* K3Hg6Sn4F23 (space group C2/m): an independent-particle absorption spectrum (r2SCAN, shifted to HSE06's gap) birefringence at 589 nm 0.558, refractive index at a wavelength of 589 nm 1.85, calculated energy of the absorption threshold above the fundamental gap 0.14 eV
* Mg2ZnBN3 (space group P6_3/mmc): an independent-particle absorption spectrum (r2SCAN+rVV10, shifted to HSE06's gap) birefringence at 589 nm 0.153, refractive index at a wavelength of 589 nm 2.23, calculated energy of the absorption threshold above the fundamental gap 0.03 eV
* ZrNCl (space group R-3m): an independent-particle absorption spectrum (r2SCAN+rVV10, shifted to HSE06's gap) birefringence at 589 nm 0.143, refractive index at a wavelength of 589 nm 2.39, calculated energy of the absorption threshold above the fundamental gap 1.09 eV
* B2S3 (space group Cm): an independent-particle absorption spectrum (r2SCAN, shifted to HSE06's gap) birefringence at 589 nm 0.623, refractive index at a wavelength of 589 nm 2.08, calculated energy of the absorption threshold above the fundamental gap 0.13 eV
* KMoSbO6 (space group Ima2): an independent-particle absorption spectrum (r2SCAN, shifted to HSE06's gap) birefringence at 589 nm 0.048, refractive index at a wavelength of 589 nm 2.01, calculated energy of the absorption threshold above the fundamental gap 0.06 eV
* HgNbO3 (space group I4_122): an independent-particle absorption spectrum (r2SCAN, shifted to HSE06's gap) birefringence at 589 nm 0.211, refractive index at a wavelength of 589 nm 2.48, calculated energy of the absorption threshold above the fundamental gap 0.01 eV
* MgGa2Se4 (space group P-3m1): an independent-particle absorption spectrum (r2SCAN+rVV10, shifted to HSE06's gap) birefringence at 589 nm 0.195, refractive index at a wavelength of 589 nm 2.72, calculated energy of the absorption threshold above the fundamental gap 0.96 eV [experiment: MgGa2Se4 (I-4): size of the birefringence 0.048 (at 546 nm, polarizing microscope with Berek compensator)]
* Cs2SnO2 (space group P212121): an independent-particle absorption spectrum (r2SCAN+rVV10, shifted to HSE06's gap) birefringence at 589 nm 0.087, refractive index at a wavelength of 589 nm 2.10, calculated energy of the absorption threshold above the fundamental gap 0.01 eV
* Mg4ScO4N (space group I4/m): an independent-particle absorption spectrum (r2SCAN, shifted to HSE06's gap) birefringence at 589 nm 0.157, refractive index at a wavelength of 589 nm 1.93, calculated energy of the absorption threshold above the fundamental gap 0.06 eV
* sulvanite-type Cu3TaS4: an independent-particle absorption spectrum (r2SCAN, shifted to HSE06's gap) birefringence at 589 nm 0.000, refractive index at a wavelength of 589 nm 2.62, calculated energy of the absorption threshold above the fundamental gap 0.53 eV [experiment: Cu3TaS4 (P-43m): refractive index 2.45 (film, at 477 nm, optical interference fringes)]
* AgMoO2(AsO4) (space group Pna2_1): an independent-particle absorption spectrum (r2SCAN, shifted to HSE06's gap) birefringence at 589 nm 0.232, refractive index at a wavelength of 589 nm 2.17, calculated energy of the absorption threshold above the fundamental gap 0.13 eV
* TcSO6F (space group P2_1/c): an independent-particle absorption spectrum (r2SCAN+rVV10, shifted to HSE06's gap) birefringence at 589 nm 0.328, refractive index at a wavelength of 589 nm 1.99, calculated energy of the absorption threshold above the fundamental gap 0.05 eV